According to GGA-PBEsol, CoIrRuW [#47] (ε_[100] = +1.5%, uniaxial) has a lattice parameter along the a axis of 3.766 Å, a lattice constant b of 3.717 Å, a lattice parameter c of 3.798 Å, a calculated density of 16.74 g/cm^3, a mean NN distance of 2.646 Å and a d$_{min}$(Ir–first shell) of 2.646 Å. According to GGA-PBE, AlCuNi [#156] has a volume per atom of 12.5 Å³ per atom. According to WC, ordered MgS$_{0.8}$Se$_{0.2}$ [#8] has a ΔH$_f$ of -1.42 eV/atom. According to DFT-LDA, ordered Hf$_{0.5}$Zr$_{0.5}$O$_2$ [#115] has a calculated band gap of 4.13 eV. At the RPBE level, Co$_2$NiS$_4$ [#227] shows a volume per atom of 14.9 Å³ per atom. At the PET-OMAD-S (machine-learned potential) level, MgAl2S2Se2 [I41md] shows a volume per atom of 20.3 Å³ per atom. According to GFN1-xTB (tight binding), ordered Sn$_{0.5}$Ge$_{0.25}$Si$_{0.25}$ [#156] (biaxially strained by +1.5% in the (0001) plane) has a lowest optical-branch frequency at the BZ center (negative for an imaginary mode) of 27.50 cm^-1. According to GGA-PBEsol, GeMnSeTe [#160] (remark: not the ground state) has a volume per atom of 22.2 Å³ per atom. According to r²SCAN, ordered Ba$_{0.5}$Sr$_{0.5}$HfO$_3$ [#123] ([001]–[110] shear strain: +4.5%) has a strain energy of 8.424 meV per atom and a shearing stress (τ) of 4.245 GPa. According to GGA-PBEsol, a 2D slab of FeS$_2$Te$_2$V has a net magnetization of 0.05 Bohr magnetons per atom. According to r²SCAN, CuS$_2$Zn [#156] has a lowest optical-branch frequency at the BZ center (negative for an imaginary mode) of 73.09 cm^-1. According to rev-vdW-DF2, ordered Sn$_{0.5}$Ge$_{0.5}$O [#129] (+4.5% biaxial (001) strain at constant perpendicular cell length) has a lowest optical-branch frequency at the BZ center (negative for an imaginary mode) of -163.2 cm^-1. According to PET-OMat-S (machine-learned potential), C$_3$Nb$_2$Ta [#187] has a G$_H$ of 94.67 GPa, an isotropic Young's modulus in the Voigt–Reuss–Hill (VRH) scheme of 254.2 GPa, an elastic stiffness constant C$_{11}$ of 426.4 GPa, an elastic stiffness constant C$_{12}$ of 176.1 GPa, an elastic stiffness constant C$_{13}$ of 160.7 GPa and an elastic stiffness constant C$_{33}$ of 588.9 GPa. At the GGA-PBE level, cubic Laves phase Al$_2$Lu (+1.5% biaxial (001) strain at constant perpendicular cell length) shows a density of states within about 0.2 eV of the Fermi energy of 0.594 states/eV per atom, a strain energy of 5.649 meV per atom and a mean in-plane stress (negative in compression) of 2.979 GPa. According to PET-OMat-S+D3(BJ) (machine-learned potential), BiSbSeTe2 [R3m] has a ΔH$_f$ of -0.25 eV/atom. At the PBE+D3(BJ) level, ordered Ti$_{0.5}$Zr$_{0.5}$S$_2$ [#156] shows a calculated band gap of 0.26 eV. At the rev-vdW-DF2 level, RbTe2Se6 [R-3m] (at 3 GPa) shows a volume per atom of 31.9 Å³ per atom. At the GGA-PBE level, Co$_3$Mn$_3$Sn$_2$ [#99] (ε_[100] = +2.25%, uniaxial) (remark: not the ground state) shows a net magnetization of 1.42 Bohr magnetons per atom. According to HSE06@PBE, ordered GeS$_{0.125}$Se$_{0.5}$Te$_{0.375}$ [#6] (uniaxial ε_[010] = +4.5%, ε$_⊥$ = 0) has a calculated direct band gap of 0.985 eV. At the GGA-PBEsol level, Cu$_3$S$_2$Se [#187] (ε_[0001] = -1.2%, uniaxial) (remark: doubtful) shows a mean lateral strain ε$_{lat}$ of 0.256 %. According to GGA-PBEsol, Cd2SSe [R-3m] (on the lattice of Sn2SSe) has an average Fermi velocity of 3.252 10⁵ m/s. At the EAM (force field) level, CoFe2Ni [P4/mmm] shows an elastic stiffness constant C$_{44}$ of 97.54 GPa. According to PET-OMat-S (machine-learned potential), Al$_5$GaP$_3$Sb$_3$ [#8] has a G$_H$ of 31.38 GPa, an isotropic Young's modulus in the Voigt–Reuss–Hill (VRH) scheme of 79.78 GPa, a Poisson's ratio ν$_H$ in the Hill approximation of 0.271, a H$_V$ (empirical estimate) of 4.739 GPa, a v$_L$ (polycrystal) of 5.255 km s⁻¹ and a shear sound speed (polycrystalline) of 2.945 km s⁻¹. According to GGA-PBEsol, Al$_2$PbS$_4$ [#66] (biaxially strained by -2% in the (001) plane) has a strain energy of 6.128 meV per atom and a mean in-plane stress (negative in compression) of -2.166 GPa. According to PET-MAD-S 1.6 (machine-learned potential), C$_6$Nb$_2$Si$_3$Ta [#156] has an elastic stiffness constant C$_{44}$ of 87.95 GPa, a Poisson's ratio ν$_H$ in the Hill approximation of 0.267, a v$_L$ (polycrystal) of 7.800 km s⁻¹, a shear sound speed (polycrystalline) of 4.400 km s⁻¹ and an elastic Debye temperature θ$_D$ of 631.9 K. According to DFT-LDA, Mn2Sb [P4/nmm] (remark: not the ground state) has a net magnetization of 1.77 Bohr magnetons per atom. In the lab, it shows a saturation moment per atom of 0.624 μB (Cu2Sb (C38) type, extrapolated to 0 K, magnetization). At the GGA-PBE level, Hf$_2$N$_4$NbTi [#74] (46% unlike-species pairs, Imma ordering) shows a ΔH$_f$ of -1.54 eV/atom. According to GGA-PBEsol, lithium nitrate [R-3c, no. 167] has a ΔH$_f$ of -1.10 eV/atom. Experiment gives it a formation enthalpy of -1.001 eV/atom (298.15 K, National Bureau of Standards evaluation of thermochemical measurements). At the AM05 level, C$_5$Ti$_3$VW [#160] shows a volume per atom of 9.7 Å³ per atom. At the DFT-LDA level, GeO$_4$Zr [#4] shows an average nearest-neighbor distance at the 7-coordinate Ge site of 2.082 Å. At the GGA-PBE level, Mg$_5$O$_6$Zn [#12] (biaxially strained by -2% in the (001) plane) shows a lattice parameter along the a axis of 12.87 Å, a lattice constant b of 2.957 Å, a lattice parameter c of 6.082 Å, a calculated density of 4.168 g/cm^3, a mean NN distance of 2.086 Å and a d$_{min}$(Mg–first shell) of 2.080 Å. At the MACE-MPA-0 (machine-learned potential) level, ordered Zr$_{0.2}$Hf$_{0.8}$N [#166] shows a ΔH$_f$ of -1.81 eV/atom.